- triclinic C34H18O20Sr5 (space group P-1, no. 2): r²SCAN+rVV10 in-plane electron effective mass 6.5 m_e, electron DOS effective mass 8.5 m_e, effective density of states at the conduction band edge at 300 K 6.2e+20 per cm³, ΔE to next CB 0.01 eV, effective mass of holes 19 m_e, in-plane hole effective mass 20 m_e
- monoclinic TlHgBr2F (space group P2_1/m, no. 11): r²SCAN+rVV10 in-plane electron effective mass 0.75 m_e, electron DOS effective mass 2.3 m_e, effective density of states at the conduction band edge at 300 K 8.7e+19 per cm³, ΔE to next CB 0.24 eV, effective mass of holes 2.2 m_e, in-plane hole effective mass 1.8 m_e
- CeBiCl6 (space group C2/m): r²SCAN+rVV10 in-plane electron effective mass 2.7 m_e, electron DOS effective mass 6.4 m_e, effective density of states at the conduction band edge at 300 K 4e+20 per cm³, energy of the next same-spin conduction band above the lowest conduction band 0.04 eV, energy offset to the CBM of the other spin channel 0.81 eV, m*_DOS,h 26 m_e
- monoclinic RbPCl4 (space group C2/m, no. 12): r²SCAN+rVV10 in-plane electron effective mass 1.7 m_e, electron DOS effective mass 3.1 m_e, effective density of states at the conduction band edge at 300 K 1.4e+20 per cm³, ΔE to next CB 0.08 eV, effective mass of holes 2.7 m_e, in-plane hole effective mass 1.8 m_e
- monoclinic indium telluride chloride (space group P2_1/c, no. 14): r²SCAN+rVV10 in-plane electron effective mass 1.1 m_e, electron DOS effective mass 2.6 m_e, effective density of states at the conduction band edge at 300 K 1e+20 per cm³, ΔE to next CB 0.00 eV, effective mass of holes 1.2 m_e, in-plane hole effective mass 0.81 m_e
- AgNiCl4 (space group P2/m): r²SCAN+U+rVV10 in-plane electron effective mass 1.3 m_e, electron DOS effective mass 4.5 m_e, effective density of states at the conduction band edge at 300 K 2.4e+20 per cm³, energy of the next same-spin conduction band above the lowest conduction band 2.67 eV, effective mass of holes 1.6 m_e, in-plane hole effective mass 1.1 m_e
- Na2HPO3·5H2O (space group Pmn21): r²SCAN+rVV10 in-plane electron effective mass 0.86 m_e, electron DOS effective mass 0.81 m_e, effective density of states at the conduction band edge at 300 K 1.8e+19 per cm³, ΔE to next CB 0.73 eV, effective mass of holes 36 m_e, in-plane hole effective mass 43 m_e
- triclinic Mg3[BPO4(OH)3]2·6H2O (space group P-1, no. 2): r²SCAN+rVV10 in-plane electron effective mass 0.52 m_e, electron DOS effective mass 0.52 m_e, effective density of states at the conduction band edge at 300 K 9.4e+18 per cm³, ΔE to next CB 1.58 eV, effective mass of holes 16 m_e, in-plane hole effective mass 16 m_e
- monoclinic EuGe2I6 (space group C2/m, no. 12): r²SCAN+rVV10 in-plane electron effective mass 0.41 m_e, electron DOS effective mass 1.0 m_e, effective density of states at the conduction band edge at 300 K 2.7e+19 per cm³, energy of the next same-spin conduction band above the lowest conduction band 0.28 eV, energy offset to the CBM of the other spin channel 0.01 eV, effective mass of holes 13 m_e
- monoclinic palladium(II) sulfite (space group P2_1/m, no. 11): r²SCAN+rVV10 in-plane electron effective mass 0.31 m_e, electron DOS effective mass 1.4 m_e, effective density of states at the conduction band edge at 300 K 4e+19 per cm³, ΔE to next CB 0.17 eV, effective mass of holes 1.5 m_e, in-plane hole effective mass 1.2 m_e
- orthorhombic mercury(II) telluride (space group Pnma, no. 62): r²SCAN+rVV10 in-plane electron effective mass 0.12 m_e, electron DOS effective mass 0.33 m_e, effective density of states at the conduction band edge at 300 K 4.7e+18 per cm³, ΔE to next CB 0.16 eV, effective mass of holes 0.19 m_e, in-plane hole effective mass 0.13 m_e [lab value: HgTe (F-43m): hole mass = 0.4 m_e (weighted average)]
- monoclinic NaPmBr4 (space group P2/m, no. 10): r²SCAN+rVV10 in-plane electron effective mass 0.85 m_e, electron DOS effective mass 3.2 m_e, effective density of states at the conduction band edge at 300 K 1.4e+20 per cm³, ΔE to next CB 1.21 eV, effective mass of holes 1.4 m_e, in-plane hole effective mass 2.9 m_e
- monoclinic KPuBr4 (space group C2/m, no. 12): r²SCAN+rVV10 in-plane electron effective mass 5.0 m_e, electron DOS effective mass 8.1 m_e, effective density of states at the conduction band edge at 300 K 5.7e+20 per cm³, energy of the next same-spin conduction band above the lowest conduction band 0.23 eV, energy offset to the CBM of the other spin channel 1.66 eV, in-plane hole effective mass 50 m_e
- monoclinic NiMn5O12 (space group C2/m, no. 12): r²SCAN+U+rVV10 in-plane electron effective mass 2.6 m_e, electron DOS effective mass 3.6 m_e, effective density of states at the conduction band edge at 300 K 1.7e+20 per cm³, energy of the next same-spin conduction band above the lowest conduction band 0.01 eV, energy offset to the CBM of the other spin channel 0.32 eV, effective mass of holes 4.0 m_e
- monoclinic SnN2I2 (space group C2/m, no. 12): r²SCAN+rVV10 in-plane electron effective mass 0.29 m_e, electron DOS effective mass 0.88 m_e, effective density of states at the conduction band edge at 300 K 2.1e+19 per cm³, ΔE to next CB 0.61 eV, effective mass of holes 1.7 m_e, in-plane hole effective mass 1.1 m_e
- orthorhombic zirconium trisulphide (space group Cmcm, no. 63): r²SCAN+rVV10 in-plane electron effective mass 0.58 m_e, electron DOS effective mass 1.1 m_e, effective density of states at the conduction band edge at 300 K 2.8e+19 per cm³, ΔE to next CB 0.40 eV, effective mass of holes 2.0 m_e, in-plane hole effective mass 1.4 m_e [lab value: ZrS3 (P21/m): hole mass = 0.87 m_e (along b, nano-ARPES)]
- C16H12Ag2N8 (space group P-1): r²SCAN+rVV10 in-plane electron effective mass 6.7 m_e, electron DOS effective mass 5.6 m_e, effective density of states at the conduction band edge at 300 K 3.3e+20 per cm³, ΔE to next CB 0.83 eV, effective mass of holes 2.6 m_e, in-plane hole effective mass 2.3 m_e
- monoclinic Ca2ICl3 (space group C2/m, no. 12): r²SCAN+rVV10 in-plane electron effective mass 0.84 m_e, electron DOS effective mass 2.1 m_e, effective density of states at the conduction band edge at 300 K 7.7e+19 per cm³, ΔE to next CB 0.09 eV, effective mass of holes 1.3 m_e, in-plane hole effective mass 0.85 m_e